Simulation summary

TiZrPbSrO$_{6}$ in I$\bar{4}$, No. 82 was studied in r²SCAN, where its atomic volume equals 13.0 Å3/atom.
Within SevenNet-0 (machine-learned potential), ordered Cd$_{0.6}$Zn$_{0.1}$Hg$_{0.3}$Se$_{0.2}$Te$_{0.8}$ in C2, No. 5 is found to have an atomic volume of 34.5 Å3/atom.
Within MACE-MPA-0 (machine-learned potential), Na$_{4}$H$_{3}$F in P4/mmm, No. 123 is found to have an atomic volume of 13.7 Å3/atom.
MoV$_{2}$O$_{8}$ in P2, No. 3 was studied in PET-OMat-S (machine-learned potential), where its atomic volume equals 13.9 Å3/atom. Experiment gives MoV2O8 (Cmm2) a volume of 13.18 Å³/atom (diffraction).
ordered BaHf$_{0.75}$Zr$_{0.25}$S$_{3}$ in P$\bar{1}$, No. 2 was studied in r²SCAN, where its atomic volume equals 24.7 Å3/atom.
ferroelectric LiNbO3 in R3c was studied in LDA, where its atomic volume equals 10.2 Å3/atom. Measurements on it find a volume of 10.61 Å³/atom (293 K, diffraction).
gamma-InSe was studied in SevenNet-0+D3(BJ) (machine-learned potential), where its atomic volume equals 29.8 Å3/atom.
γ-Si$_{3}$N$_{4}$ was studied in PET-MAD-S 1.6 (machine-learned potential), where its atomic volume equals 8.2 Å3/atom. When Si3N4 (P63/m) is measured, the volume is 10.42 Å³/atom (diffraction).
LuF$_{3}$ in P$\bar{3}$m1, No. 164 was studied in r²SCAN, where its atomic volume equals 13.9 Å3/atom.
tetragonal ZrOS in P4/nmm, No. 129 was studied in GGA-PBE, where its atomic volume equals 13.9 Å3/atom. Experimentally, ZrOS (P213) has a volume of 15.40 Å³/atom (diffraction).
InGaAlN3 in P21 was studied in LDA, where its atomic volume equals 11.9 Å3/atom.
Within GGA-PBEsol, Al$_{3}$Co in P4/mmm, No. 123 is found to have an atomic volume of 13.9 Å3/atom.
Within PET-MAD-S 1.6 (machine-learned potential), ordered Zn$_{0.25}$Cd$_{0.25}$Hg$_{0.5}$S$_{0.75}$Se$_{0.25}$ in Pmm2, No. 25 is found to have an atomic volume of 24.9 Å3/atom.
ordered Sn$_{0.25}$Ge$_{0.125}$Si$_{0.625}$ in Cm, No. 8 was studied in GGA-PBE, where its atomic volume equals 24.4 Å3/atom.
BiSbSeTe$_{2}$ in R3m, No. 160 was studied in PBE+D3(BJ), where its atomic volume equals 30.4 Å3/atom.
ordered TiTa$_{0.5}$Nb$_{0.5}$Co$_{6}$ in I4/mmm, No. 139 was studied in PET-OMat-S (machine-learned potential), where its atomic volume equals 11.7 Å3/atom.